| Compound | Space group | Case | Method | Remark | Result | expt. |
|---|---|---|---|---|---|---|
| AlAs (aluminum arsenide) | - | (110)-cut slab, ~14 Å thick, outermost As replaced by P | DFT (PBEsol) | - | average nearest-neighbor distance 2.409 Å; thickness d from the bottommost to the topmost atom 12.20 Å; nearest-neighbor distance between a substituted site and the rest of the film 2.354 Å | - |
| 2H-LiNbS2 | No. 194 | (11-20)-oriented surface, 6.7 Å thick layer | MACE-MPA-0 (machine-learned potential) | - | surface energy 1.2 J/m² | - |
| AlNbAs2Br2 | No. 6 | nanosheet, 1 ML | WC | doubtful | CBM depth below vacuum 4.9 eV | - |
| CuNi2O4 | No. 227 | neutral V(Ni) defect, periodic cell with 28 atoms | DFT (PBEsol) | doubtful | spin polarisation in the vicinity of the Fermi level -7.13 %; total spin moment per cell 0.589 Bohr magnetons | - |
| Pd (palladium) | - | (001)-cut slab, ~10 Å thick, outermost Pd replaced by Co | DFT (PBEsol) | - | near-Fermi-level density of states (DOS, window half-width ≈ 0.2 eV) 1.305 states/eV per atom; spin polarisation in the vicinity of the Fermi level -72.64 %; maximum site-projected spin moment 2.066 Bohr magnetons | - |
| HfZrSe2Te2 | No. 10 | - | PBE+D3(BJ) | - | near-Fermi-level density of states (DOS, window half-width ≈ 0.4 eV) 0.244 states/eV per atom | - |
| Y2Sc3AlN6 | No. 12 | (010)-oriented surface, 9.7 Å thick layer | DFT-LDA | - | calculated bandgap 0.7 eV | - |
| CdHgSTe | R3m | (11-20) surface, 8.7 Å film | HSE06 hybrid DFT | - | calculated bandgap 1.7 eV | - |
| WSeTe | No. 164 | nanosheet, N = 2 layers | PBE+D3(BJ) | - | average nearest-neighbor distance 2.603 Å; thickness d from the bottommost to the topmost atom 10.27 Å; mean interlayer distance 6.839 Å | - |
| BiSbTe2Se | - | nanosheet | DFT (PBE) | - | ionisation energy 5.4 eV | - |
| cubic V4GaS8 | - | - | DFT (PBEsol) | - | atomic volume 17 Å3/atom | volume = 17.34 Å³/atom (diffraction) |
| ordered Sn0.25Si0.25Ge0.5 | No. 160 | Ga(Si) defect, 1 in every 7 substituted | DFT (PBE) | - | substitutional energy -0.3 eV | - |